Calculated properties

Formula, Space group, System, Theory, Remark, Result, experimental value
Ti2Mg3O7, Cmc2_1, at 300 K, r2SCAN meta-GGA, -, median phonon mean free path for heat conduction 22 nm; thermal-conductivity-weighted median phonon group velocity 4.2 km/s; τ_median of heat-conducting phonons 5.3 ps, -
CdK6Te4, P6_3mc, -, r2SCAN+rVV10 and r2SCAN, -, stiffness coefficient c11 33.1 GPa; stiffness coefficient c12 15.5 GPa; stiffness coefficient c13 12.7 GPa; stiffness coefficient c33 13.5 GPa; stiffness coefficient c44 8.4 GPa, -
AgBaBSe3, C2/m, -, r2SCAN+rVV10, has imaginary modes; without LO-TO splitting, ω_max(Γ) 738 cm-1, -
olivine-type SmNaGeO4, -, -, r2SCAN meta-GGA, 4f levels left out, calculated Eg (direct) 4.42 eV, -
NiSiTe, Pca2_1, at 300 K, r2SCAN meta-GGA, "metallic, and in good metals electrons carry most of the heat; the lattice part leaves out scattering by electrons, so may be too high", phonon thermal conductivity 8.8 W/m-K; lattice contribution to thermal conductivity in the isotopically pure limit 9.1 W/m-K; lattice thermal conductivity at a grain size of 100 nm 5.0 W/m-K; phononic thermal diffusivity 4.1 mm²/s; volumetric heat capacity at constant volume 2.15 MJ/(m³ K); heat-capacity-weighted phonon–phonon linewidth in per cent of frequency 0.58, -
BaTi2O5, C2, -, r2SCAN meta-GGA, -, average linear thermal expansion coefficient at 300 K 10.2 ×10⁻⁶ K⁻¹; fully quasi-harmonic thermal expansion coefficient at 300 K 11.0 ×10⁻⁶ K⁻¹; Grüneisen parameter γ at 300 K 1.54; thermal pressure slope αV·KT at 300 K 3.9 MPa/K; zero-point lattice expansion ΔV/V 0.67 % of volume; 300 K volume 12.93 A^3/atom, "volume = 12.70 Å³/atom (293 K, diffraction)"
Cu4Sc3Si4, Immm, -, r2SCAN meta-GGA, -, intrinsic resistivity at 300 K 17.0 μΩ-cm, -
brownmillerite In2Sr2O5, Ima2, -, r2SCAN with spin–orbit coupling, -, "intrinsic σ/τ along the a axis at 900 K 0.00046 ×10¹⁸ per Ω m s; conductivity-to-relaxation-time ratio (undoped, b direction, 900 K) 0.00065 ×10¹⁸ per Ω m s; undoped conductivity σ along lattice vector c divided by scattering time τ at 900 K 0.00084 ×10¹⁸ per Ω m s", -
LaSeF, P-6m2, electrons, r2SCAN with spin–orbit coupling, -, "Seebeck coefficient (1e+18 cm⁻³ doping, 300 K) -377 μV K⁻¹; Seebeck coefficient (1e+19 cm⁻³ doping, 300 K) -189 μV K⁻¹; Seebeck coefficient (1e+20 cm⁻³ doping, 300 K) -59 μV K⁻¹", -
Hf3Sr2O8, C2/m, -, r2SCAN meta-GGA, -, frequency of the highest polar LO mode 659 cm-1, -
TaPdBa4O8, Cmmm, -, r2SCAN and HSE06, -, electronic part of the relative permittivity (εel) 4.70; ε0 − ε∞ 14.0; refr. index 2.17; birefringence δ 0.010; normal-incidence reflectivity from ε∞ 0.136; optical polarizability 29.7 Å³ per formula unit, -
Cd2MgO3, Cc, -, r2SCAN meta-GGA, -, dominant Raman mode frequency 191 cm-1; integrated intensity of the strongest Raman line as a percentage of the total 16; scattering efficiency of the strongest Raman line 40 ×10⁻⁹ per cm per sr; summed Raman efficiency ΣS_i (all peaks) 250 ×10⁻⁹ per cm per sr; Tr(ε∞)/3 4.46, -